Computed values

compound; space group; system; theory; remark; result; expt.
TiNbCAs; P-6m2; Si substituting for As (next to 6 Ti), 1 in 8; r2SCAN; -; "unit-cell edge length a 3.256 Å; cell parameter along the c axis 11.99 Å; ⟨d⟩ from the doped site to its 6 NNs 2.631 Å; per-atom volume change ΔV/V_0 -0.122 %"; -
skippenite (Bi2Se2Te); R-3m; Al substituting for Bi, 1 in 14; r2SCAN+rVV10; -; "unit-cell edge length a 4.207 Å; cell parameter along the c axis 29.77 Å; ⟨d⟩ from the doped site to its 6 NNs 2.762 Å; per-atom volume change ΔV/V_0 -1.490 %"; -
Sr4RuFeO8; #65; -; r2SCAN; -; "unit-cell edge length a 5.544 Å; cell parameter along the b axis 12.50 Å; cell parameter along the c axis 5.544 Å"; -
Nb6PdGa; #200; -; r2SCAN; -; unit-cell edge length a 5.167 Å; -
Heusler NbCo2Al; #225; point defect Mg_Co, 12.5% Mg substitution; r2SCAN; -; "unit-cell edge length a 5.997 Å; ⟨d⟩ from the doped site to its 8 NNs 2.654 Å; per-atom volume change ΔV/V_0 3.401 %"; -
Pb3SnS4; #31; point defect N_S (site 2 of 3), site fraction 1/16; r2SCAN; -; "unit-cell edge length a 11.77 Å; cell parameter along the b axis 5.959 Å; cell parameter along the c axis 5.973 Å; ⟨d⟩ from the doped site to its 6 NNs 2.757 Å; per-atom volume change ΔV/V_0 -1.980 %"; -
K2BaPtO4; #119; -; r2SCAN; -; "unit-cell edge length a 6.300 Å; cell parameter along the c axis 6.996 Å"; -
B6As5Sb; #6; point defect Ga_B (site 6 of 6), site fraction 1/24; r2SCAN; -; "unit-cell edge length a 6.009 Å; cell parameter along the b axis 3.465 Å; cell parameter along the c axis 8.492 Å; ⟨d⟩ from the doped site to its 4 NNs 2.321 Å; per-atom volume change ΔV/V_0 2.320 %"; -
body-centered cubic V; -; point defect Co_V, site fraction 1/32; r2SCAN; -; "unit-cell edge length a 2.972 Å; ⟨d⟩ from the doped site to its 8 NNs 2.550 Å; per-atom volume change ΔV/V_0 -1.105 %"; -
Cu2HgSiSe2Te2; #5; point defect As_Se, site fraction 1/8; r2SCAN; -; "unit-cell edge length a 12.76 Å; cell parameter along the b axis 5.948 Å; cell parameter along the c axis 5.926 Å; ⟨d⟩ from the doped site to its 4 NNs 2.398 Å; per-atom volume change ΔV/V_0 -0.186 %"; -
ThCr2Si2-type LaCo2P2; -; -; PBEsol; -; "unit-cell edge length a 3.727 Å; cell parameter along the c axis 11.07 Å"; a = 3.814, c = 11.041 Å (tetragonal layered ThCr2Si2-type, powder, diffraction)
GaAlS3; #155; point defect Se_S (site 1 of 2), site fraction 1/24; HSE06; -; "unit-cell edge length a 6.102 Å; cell parameter along the c axis 16.51 Å; ⟨d⟩ from the doped site to its 4 NNs 2.508 Å; per-atom volume change ΔV/V_0 0.760 %"; -
ZrTiIr2Co2Zn2; #115; point defect Sc_Ti, site fraction 1/4; r2SCAN; -; "unit-cell edge length a 4.290 Å; cell parameter along the c axis 6.099 Å; ⟨d⟩ from the doped site to its 8 NNs 2.649 Å; per-atom volume change ΔV/V_0 0.902 %"; -
BaMgAgGe2; I-4m2; -; r2SCAN; -; "unit-cell edge length a 4.585 Å; cell parameter along the c axis 11.24 Å; ρ 5.829 g cm⁻³; avg. NN distance r_NN 2.822 Å; smallest interatomic separation 2.554 Å"; -
Sr2Cu3O5; Cmmm; -; r2SCAN; -; "unit-cell edge length a 3.923 Å; cell parameter along the b axis 19.38 Å; cell parameter along the c axis 3.476 Å; ρ 5.603 g cm⁻³; avg. NN distance r_NN 2.053 Å; average distance from Sr to its 8 nearest neighbors 2.623 Å"; a = 3.929 Å (290 K, powder X-ray diffraction, on the paper's own axes)
LiCa2NSe; #123; point defect O_N, site fraction 1/8; r2SCAN; -; "unit-cell edge length a 4.784 Å; cell parameter along the c axis 4.001 Å; ⟨d⟩ from the doped site to its 2 NNs 2.018 Å; per-atom volume change ΔV/V_0 -0.652 %"; -
triclinic NbS3; -; point defect Si_S (site 4 of 6), site fraction 1/24; r2SCAN+rVV10; -; "unit-cell edge length a 5.000 Å; cell parameter along the b axis 6.707 Å; cell parameter along the c axis 9.218 Å; ⟨d⟩ from the doped site to its 4 NNs 2.677 Å; per-atom volume change ΔV/V_0 -0.222 %"; -
RuO2; P42/mnm; C substituting for O, 1 in 16; r2SCAN; -; "unit-cell edge length a 4.548 Å; cell parameter along the c axis 3.049 Å; ⟨d⟩ from the doped site to its 3 NNs 1.893 Å; per-atom volume change ΔV/V_0 1.137 %"; -
Sc2InSe; #194; point defect Fe_In, site fraction 1/8; r2SCAN; -; "unit-cell edge length a 3.687 Å; cell parameter along the c axis 15.12 Å; ⟨d⟩ from the doped site to its 6 NNs 2.816 Å; per-atom volume change ΔV/V_0 -1.167 %"; -
MnAl5; #11; -; r2SCAN; -; "unit-cell edge length a 3.138 Å; cell parameter along the b axis 8.332 Å; cell parameter along the c axis 6.955 Å"; -
6H-zinc sulfide; P63mc; substitutional B on the Zn site (site 2 of 3), 1 in every 18 substituted; r2SCAN; -; "unit-cell edge length a 3.802 Å; cell parameter along the c axis 18.43 Å; ⟨d⟩ from the doped site to its 4 NNs 1.975 Å; per-atom volume change ΔV/V_0 -1.775 %"; -
B20 NiSi; -; point defect Ga_Si, 12.5% Ga substitution; r2SCAN; -; "unit-cell edge length a 4.477 Å; ⟨d⟩ from the doped site to its 7 NNs 2.460 Å; per-atom volume change ΔV/V_0 0.853 %"; -
L12 Fe3Ge; -; point defect Mn_Ge, site fraction 1/8; r2SCAN; doubtful: the run may have ended in a false, metastable or unconverged electronic or spin state; "unit-cell edge length a 3.666 Å; ⟨d⟩ from the doped site to its 12 NNs 2.602 Å; per-atom volume change ΔV/V_0 0.016 %"; -
InAlPSb; P2221; As substituting for Sb, 12.5% As; HSE06; -; "unit-cell edge length a 5.987 Å; cell parameter along the b axis 5.991 Å; cell parameter along the c axis 5.972 Å; ⟨d⟩ from the doped site to its 4 NNs 2.554 Å; per-atom volume change ΔV/V_0 -1.459 %"; -